First-principles data

Si3Sn (Fm-3m, no. 225) by r2SCAN-L → density of states N(E) averaged over approximately E_F ± 0.2 eV 0.550 states/eV per atom, ⟨v_F⟩ 12.36 10⁵ m/s
SbTeSe3 (P21/m, no. 11) by PBEsol (remark: without LO-TO splitting) → ω_max(Γ) 230 cm^-1
MgK2SiSe4 (I-42m, no. 121) by r2SCAN → effective mass of electrons 0.30 m₀
CdAsI (P21/m, no. 11), +3% biaxial strain in the (001) plane by rev-vdW-DF2 → calculated bandgap energy 0.00 eV
χ-WCo3 by PBEsol+DMFT → maximum long-time d-shell magnetic moment in the paramagnetic phase 0.232 μB, largest instantaneous d-shell magnetic moment 1.462 μB, quasiparticle mass enhancement 1/Z 1.525
CaLi4Sb2 (R-3m) by RPA@r2SCAN (remark: doubtful: it includes the strain energy of another functional's geometry) → heat of formation -0.87 eV per atom
CdN4H8Cl2 (C2/m) by PET-OMat-S+D3(BJ) (machine-learned potential) → volume per atom 10.2 Å³ per atom
barium indium bismuth oxide (Ba2InBiO6) (P4/mmm, no. 123), P4/mmm order with 33% unlike pairs by PET-OMat-S+D3(BJ) (machine-learned potential) → volume per atom 15.7 Å³ per atom
Ti-Co-Al compound Ti2Co2Al (Immm, no. 71) by HSE06 (remark: doubtful: the reference from which the result counts may be unsound) → heat of formation -0.22 eV per atom
palladium tin phosphide (PdSn3P4) (Fmm2, no. 42) by r2SCAN → lattice constant a 8.162 Å, unit-cell edge length b 8.166 Å, unit-cell edge length c 11.56 Å, ρ 5.054 g/cm3, mean nearest-neighbour (NN) spacing 2.420 Å
Pd-Ag-Ga compound PdAgGa2 (P4/mmm, no. 123) by HSE06 → lowest optical phonon frequency at Γ (imaginary shown as negative) 62.28 cm^-1
Co3GaAl2In (C2/m) by LDA → magnetization M 0.08 μB per atom
Mg-Ti-Al compound Mg2TiAl (P4/mmm, no. 123) by MACE-MPA-0 (machine-learned potential) → volume per atom 18.5 Å³ per atom
ZrS2I2 (P-1, no. 2), +0.5% biaxial strain in the (001) plane by HSE06+D3 → calculated bandgap energy 2.14 eV
zirconium tantalum carbide (Zr3Ta4C7) (R3m, no. 160), -3% biaxial strain in the (0001) plane by r2SCAN → density of states N(E) averaged over approximately E_F ± 0.4 eV 0.250 states/eV per atom, elastic strain energy 42.92 meV/atom, ⟨σ_∥⟩ (tension positive) -19.99 GPa
Ba-Sr-Ca-Zn compound Ba5Sr3Ca2Zn2 (I4mm, no. 107), I4mm order with 29% unlike pairs by PET-OMat-S (machine-learned potential) → heat of formation -0.05 eV per atom
Hf6CN2 (P-31m, no. 162), -1.5% biaxial strain in the (10-10) plane, other dimensions held by r2SCAN → density of states N(E) averaged over approximately E_F ± 0.2 eV 0.776 states/eV per atom, elastic strain energy 10.15 meV/atom, ⟨σ_∥⟩ (tension positive) -7.053 GPa
strontium lanthanum ruthenium germanide (SrLaRu2Ge2) (P4mm, no. 99), +6.75% shear strain between [100] and [001] by MACE-MPA-0 (machine-learned potential) → elastic strain energy 8.433 meV/atom, tangential stress 1.705 GPa
molybdenum tungsten nitride (MoWN4) (P-6m2, no. 187), +2% biaxial strain in the (11-20) plane by PBEsol → hole effective mass (harmonic mean over directions) 0.425 m₀, elastic strain energy 19.42 meV/atom, ⟨σ_∥⟩ (tension positive) 16.46 GPa
Ti-Mo-Al compound TiMoAl6 (Cmme, no. 67), at 8 GPa by PET-OMAD-S (machine-learned potential) → volume per atom 14.2 Å³ per atom
cyclododecasulfur (S), -3% biaxial strain in the (001) plane by rev-vdW-DF2 → volume per atom 24.3 Å³ per atom; vs lab value: unstrained S (Pnnm): volume = 26.05 Å³/atom (diffraction)
CTe2 (Ibam, no. 72), started as Ibam by HSE06 → calculated bandgap energy 0.64 eV
W4Ge3Si5 (Cm), +1.2% biaxial strain in the (010) plane by r2SCAN → longest Si bond length in the first coordination shell 2.742 Å, strain component in the direction normal to (010) -0.398 %
tin lead oxide (Sn3PbO8) (Pm, no. 6), +1% biaxial strain in the (001) plane by HSE06 → calculated bandgap energy 1.73 eV
strontium osmium fluoride (SrOsF6) (R-3m, no. 166) by HSE06 → magnetization M 0.25 μB per atom
Ba-Li-Bi compound BaLiBi (P63/mmc, no. 194) by r2SCAN → calculated lowest direct bandgap 1.034 eV
D88 Mn5Ge3, -2.4% biaxial strain in the (0001) plane by CHGNet 0.3.0 (machine-learned potential) → volume per atom 13.3 Å³ per atom
Ca2LaBiO6 (R-3) by HSE06 → volume per atom 15.3 Å³ per atom
lithium ytterbium telluride (LiYbTe2) (Fd-3m, no. 227) by PBEsol → aggregate shear-wave velocity V_S 1.901 km/s, Debye temperature (elastic) 209.8 K
Ru-Co-Ir compound Ru4CoIr7 (C2, no. 5) by WC → density of states N(E) averaged over approximately E_F ± 0.4 eV 0.972 states/eV per atom
Re-Ir compound Re3Ir (Pm-3m, no. 221), +2% biaxial strain in the (001) plane, other dimensions held by MN12-L → density of states N(E) averaged over approximately E_F ± 0.2 eV 0.739 states/eV per atom, ⟨v_F⟩ 5.456 10⁵ m/s
V-Ni-Ga compound VNi2Ga (P21/m, no. 11) by PBEsol → heat of formation -0.29 eV per atom